First-principles data

According to LAK, VAlB4 (Pmmm, #47) has a ΔHf of -0.4 eV per atom.
In experiments on HgSe (F-43m), the volume is 27.98 Å³/atom (diffraction). At the PET-OMat-S (machine-learned potential) level, wurtzite HgSe (P63mc) shows a volume per atom of 31 Å3/atom.
At the GGA-PBEsol level, Hg6S5Se (P3m1) shows a density of 7.655 g/cm³, a mean NN distance of 2.556 Å, a unit cell dimension a of 4.192 Å, a c of 20.57 Å and a mean distance between the mercury site and the 4 closest atoms of 2.569 Å.
According to GGA-PBEsol, AlBN2 (P3m1) (-1% biaxial strain in the (0001) plane) has a unit cell dimension a of 2.813 Å, a c of 9.383 Å, a density of 3.398 g/cm³, a mean NN distance of 1.653 Å, a shortest center-to-vertex distance in the N coordination polyhedron of 1.518 Å and a maximum first-shell bond length around nitrogen of 1.893 Å.
At the GGA-PBEsol level, ZrIrSi (Pnma, #62) shows an electronic density of states near the Fermi level (within about 0.4 eV) of 0.531 states/eV per atom.
In experiments on SiO2 (P42/mnm), the formation enthalpy is -874.4 kJ/mol (stishovite, 298 K). According to r²SCAN, rutile-type SiO2 has a ΔHf of -2.9 eV per atom.
At the SevenNet-l3i5 (machine-learned potential) level, a sheet of SnO (+2% biaxial strain in its plane) shows a softest optical mode frequency at q = 0 (negative if unstable) of 87.05 cm-1.
According to GGA-PBE, Cd2Bi (Fmmm, #69) (remark: doubtful) has a volume per atom of 27 Å3/atom.
At the GGA-PBEsol level, Au3InGa2C3 (P-62m) (remark: doubtful) shows an electronic density of states near the Fermi level (within about 0.2 eV) of 0.159 states/eV per atom.
At the GGA-PBE level, Ge3Si3N8 (Cc, #9) shows a volume per atom of 12 Å3/atom.
At the GGA-PBEsol level, Fe3CoNi8 (Pmmm) (-2.25% biaxial strain in the (100) plane) shows an electronic density of states near the Fermi level (within about 0.4 eV) of 0.843 states/eV per atom, a spin polarization near EF of -53.54 %, a largest atomic spin magnetic moment of 2.780 μ_B, a strain energy per atom of 10.99 meV atom⁻¹ and a mean in-plane stress σ∥ (positive = tensile) of -7.699 GPa.
According to revPBE, Cu2PbO2 (C2/c, #15) (remark: doubtful: it includes the strain energy of another functional's geometry) has a ΔHf of -0.6 eV per atom.
At the GGA-PBE level, TiMoCo2Si2 (Pmc2_1, #26) shows a ΔHf of -0.6 eV per atom.
According to WC, WC-type MoN (under biaxial strain of -3% in the (0001) plane) has an electronic density of states near the Fermi level (within about 0.2 eV) of 0.513 states/eV per atom and a mean magnitude of the group velocity on the Fermi surface of 6.823 10⁵ m/s.
At the GGA-PBE level, LaScSi2O7 (C2, #5) ((010)-plane biaxial strain: +2.4%, cell clamped out of plane) shows a me* of 2.93 m0.
At the GGA-PBEsol level, β-Ti (remark: doubtful: the cell is unstable against strain in DFT) shows an elastic modulus C11 of 102.0 GPa, an elastic modulus C12 of 121.6 GPa and an elastic modulus C44 of 40.45 GPa.
According to GGA-PBEsol, NbZrTi2Si4 (Pmmm, #47) (+0.8% [001] uniaxial strain) has a maximum first-shell bond length around niobium of 2.997 Å and a mean transverse strain ε_trans of -0.339 %.
At the PBE+U level, Gd2CuGa3 (P6_3/mmc, #194) shows a volume per atom of 20 Å3/atom.
According to GGA-PBE, HfTi3Si4 (P2_1/m, #11) (under biaxial strain of -1.5% in the (001) plane) has an electronic density of states near the Fermi level (within about 0.4 eV) of 0.385 states/eV per atom, a strain energy per atom of 7.669 meV atom⁻¹ and a mean in-plane stress σ∥ (positive = tensile) of -4.971 GPa.
According to PBE+D3(BJ), cubic LaAlO3 (under biaxial strain of +4.5% in the (111) plane) (remark: doubtful) has a directionally averaged hole effective mass (harmonic mean) of 0.965 m0.
According to GGA-PBE, DyMn4Ge8 (I4/mmm, #139) has a ΔHf of -0.1 eV per atom.
According to GGA-PBEsol, BiGaS3 (R3c, #161) (remark: doubtful) has a low-frequency dielectric constant of 37.
According to GGA-PBEsol, a nanosheet of GeSb2STe3 (uniaxially strained in-plane by -1.5%, normal to a shortest lattice vector) (remark: doubtful) has a me* of 0.25 m0.
When NiSi2 (Fm-3m) is measured, the volume is 13.17 Å³/atom (diffraction). At the r2SCAN+rVV10 level, CaF2-type NiSi2 shows a volume per atom of 13 Å3/atom.
At the GGA-PBE level, CaMgFeH6 (F-43m, #216) shows a calculated band gap of 1.6 eV.
According to r²SCAN, Ba2SrTi3O9 (Cmmm) (at 4 GPa) has a maximum first-shell bond length around titanium of 1.992 Å and a change in cell volume of -2.070 %.
Experiment gives ZnS (F-43m) a volume of 19.84 Å³/atom (diffraction). According to GGA-PBEsol, zinc-blende ZnS (F-43m, #216) has a volume per atom of 19 Å3/atom.
According to SevenNet-0 (machine-learned potential), a nanosheet of MnBi2Te4 (ε_biax = -0.8% in plane) has a strain energy per atom of 0.695 meV atom⁻¹ and an average in-plane stress (tensile positive) of -0.610 N/m.
Experiment gives PtMn (P4/mmm) at ambient pressure an ordered moment of 4.3 μB (for Mn, neutron diffraction). According to GGA-PBE, PtMn (P4/mmm) (at 10 GPa, started as Cmmm) has an electronic density of states near the Fermi level (within about 0.2 eV) of 0.782 states/eV per atom, a spin polarization near EF of 11.16 % and a largest atomic spin magnetic moment of 3.551 μ_B.
According to MACE-MPA-0+D3(BJ) (machine-learned potential), GaLuO3 (R32) has an elastic modulus C44 of 69.62 GPa, a VRH Poisson's ratio of 0.325, a polycrystalline longitudinal elastic wave velocity vl of 5.820 km/s, a S-wave velocity of the polycrystalline material of 2.965 km/s and a θD from elastic constants of 436.8 K.
As measured, Ge2Sb2Te5 (P-3m1) has an optical gap of 0.5 eV (hexagonal). At the r²SCAN level, hexagonal Ge2Sb2Te5 (P-3m1, #164) shows a calculated minimum direct band gap of 0.366 eV.
According to HSE06@PBE, Ru4GeSi3 (R3, #146) (+1.5% strain along the [0001] axis, no transverse cell relaxation) (remark: doubtful: the step to a band edge, which was taken from another method's bands, may not hold here) has a calculated minimum direct band gap of 0.338 eV.